[LDA] Pb2Sc2Se5 (P-3m1, #164): ΔH_f = -1.12 eV atom⁻¹
[HSE06@PBE] h-BN (P63/mmc, #194), -2% (0001) biaxial strain: theoretical E_g (direct) = 5.013 eV; vs experiment: BN (hexagonal (layered), P63/mmc): smallest direct gap = 6.42 eV (film, 300 K, photocurrent excitation spectroscopy)